First-principles data

1. body-centered cubic Mo, +1.6% biaxial strain in the (110) plane: vdW-DF-cx mean atomic volume 16 Å³/atom [observed: unstrained Mo (Im-3m): volume 15.58 Å³/atom (diffraction)]
2. YLu3Zr2P6 in Amm2, -0.75% biaxial strain in the (010) plane: r2SCAN mean atomic volume 20 Å³/atom
3. AgAuAl2O4 in P-6m2, +2% uniaxial strain along [0001]: PET-OMat-S (machine-learned potential) mean atomic volume 12 Å³/atom
4. A15 Ta3Au in Pm-3n: LDA mean atomic volume 17 Å³/atom [observed: volume 17.78 Å³/atom (diffraction)]
5. Ca2PH in P-3m1: r2SCAN mean atomic volume 24 Å³/atom
6. Zr3AuAl3Si2 in P-62m: optB86b-vdW mean atomic volume 17 Å³/atom
7. La2Rh4NiPtB2 in I4/mmm: r2SCAN mean atomic volume 15 Å³/atom
8. Rb2NaP in P63/mmc: LDA mean atomic volume 31 Å³/atom
9. BiSbOS2 in P4/nmm, -1.5% biaxial strain in the (001) plane: rVV10 mean atomic volume 21 Å³/atom
10. Cd3HgZn2S6 in P3m1: LDA mean atomic volume 22 Å³/atom
11. In2Ge2Te7 in Fd-3m: PBEsol mean atomic volume 31 Å³/atom
12. Pd8B3C in P422: HSE06 mean atomic volume 12 Å³/atom
13. CuCrSe2 in R3m, at 5 GPa: LDA mean atomic volume 17 Å³/atom [observed: CuCrSe2 (R3m) at ambient pressure: volume 18.89 Å³/atom (diffraction)]
14. TaNb5Mo4Rh2 in I4/mmm: r2SCAN+SOC mean atomic volume 16 Å³/atom
15. ordered Ga0.25Al0.75N in P3m1, +1.5% uniaxial strain along [0001]: CHGNet 0.3.0 (machine-learned potential) mean atomic volume 11 Å³/atom
16. Rb3Tl2InO6 in C2/m: r2SCAN+D3(BJ)-ATM mean atomic volume 16 Å³/atom
17. YTiNO2 in I212121: mBEEF mean atomic volume 12 Å³/atom
18. MgTi2O5 in Cmcm: r2SCAN+rVV10 mean atomic volume 13 Å³/atom [observed: volume 11.37 Å³/atom (diffraction)]
19. MgB2GeN4 in I-42m, +1.2% uniaxial strain along [100]: rev-vdW-DF2 mean atomic volume 9 Å³/atom
20. Sr3CaSO3 in Amm2: AM05 mean atomic volume 19 Å³/atom
21. SrCuCl4 in I4/mcm: TM (remark: not the ground state) mean atomic volume 24 Å³/atom
22. La2Au4ZnGaIn2 in C222: HISS mean atomic volume 23 Å³/atom
23. Ti4Ta4SiGe3 in Amm2: rev-vdW-DF2 mean atomic volume 17 Å³/atom
24. HfAlC2 in P4/mmm: r2SCAN-L mean atomic volume 11 Å³/atom